Calculated properties

A nanosheet of Sb₄Se₅S was studied in PBE, where its EA equals 4.72 eV. Within SevenNet-l3i5 (machine-learned potential), PdNiGeSi [Pmn2₁, #31] is found to have an E_f of -0.43 eV/atom. HfWN [P31m, #157] (ε_biax = +1.6% in the (112̄0) plane) was studied in SevenNet-0 (machine-learned potential), where its V/N equals 14.0 Å³/atom. CaCo2O4 [Pnma] was studied in LDA, where its V/N equals 8.8 Å³/atom. Within PET-OMAD-S (machine-learned potential), InGaAsBi [Pmm2] (on the lattice of InGaAsSb) is found to have a B0 of 57 GPa. Within PBEsol, Fe2Co3Ni3 [P-4m2] is found to have a unit-cell edge length a of 3.505 angstrom, a lattice constant c of 6.876 angstrom, a ρ of 9.131 g/cm^3, an average distance from each atom to its closest neighbor of 2.448 angstrom, a minimum first-shell distance around Co of 2.447 angstrom and a longest Co–neighbour distance in the first coordination sphere of 2.479 angstrom. FeSiO3 [C2/c] (spins alternating (001) planes) was studied in PBEsol, where its net magnetic moment μ equals 0.00 μB per atom. Within WC, MnCr2S4 [C2/m] is found to have a maximum spin magnetic moment on a single atom of 3.697 μB. In the lab, MnCr2S4 (Fd-3m) shows an ordered moment of 4.7 μB (for Mn, at 4.2 K, by neutron diffraction).